DFT results

formula  space group  case  observed  method  remark  result
monoclinic Co2Rb2Cs4O5  C2/m, No. 12  -  -  PBE+U  -  cell volume per atom 25.1 A^3/atom
TaOTe  Pmn21  on the lattice of TaOSe  -  PBEsol  -  nearest-neighbor distance averaged over all atoms 2.242 Å; ⟨d_NN⟩ (Te site, 3-fold coordination) 2.787 Å
tetragonal TiYLa2O6  P4/mmm, No. 123  P = 8 GPa  -  PBE  doubtful  D(E) averaged from about 0.2 eV below to about 0.2 eV above E_F 0.431 states/eV per atom
Au2CoAl  P3m1  at 2.5 GPa  -  PBEsol  -  lattice constant a 2.825 Å; length of lattice vector c 8.440 Å; crystal density 13.66 g cm⁻³; nearest-neighbor distance averaged over all atoms 2.530 Å; ⟨d_NN⟩ (Au site, 12-fold coordination) 2.819 Å
MnNiSSe  Pmc21  -  -  RPBE  doubtful: it includes the strain energy of another functional's geometry  formation energy from the elements -0.26 eV/atom
AlN (aluminium nitride)  -  -  band gap = 6.02 eV (wurtzite, 298 K)  GW (G0W0 from PBE)  -  calculated E_g 5.65 eV
orthorhombic BN (boron nitride)  Fmm2, No. 42  -  BN (hexagonal (layered), P63/mmc): smallest direct gap = 6.42 eV (film, 300 K, photocurrent excitation spectroscopy)  GFN1-xTB (tight binding)  -  calculated lowest direct bandgap 3.853 eV
monoclinic VWHf2O8  C2/m, No. 12  -  -  PBEsol  -  total magnetic moment per atom 0.23 μB/atom
trigonal W3K2O9  P-3m1, No. 164  -  -  PBE  doubtful: it includes the strain energy of another functional's geometry  formation energy from the elements -2.23 eV/atom
trigonal ReWS3Se  P3m1, No. 156  -  -  WC  -  calculated E_g 0.00 eV
orthorhombic Mo5B6  Cmmm, No. 65  -  -  PBEsol  -  cell volume per atom 9.7 A^3/atom
cubic perovskite strontium zirconium trioxide  -  -  SrZrO3 (Pnma): volume = 13.79 Å³/atom (diffraction)  PBEsol  -  cell volume per atom 14.0 A^3/atom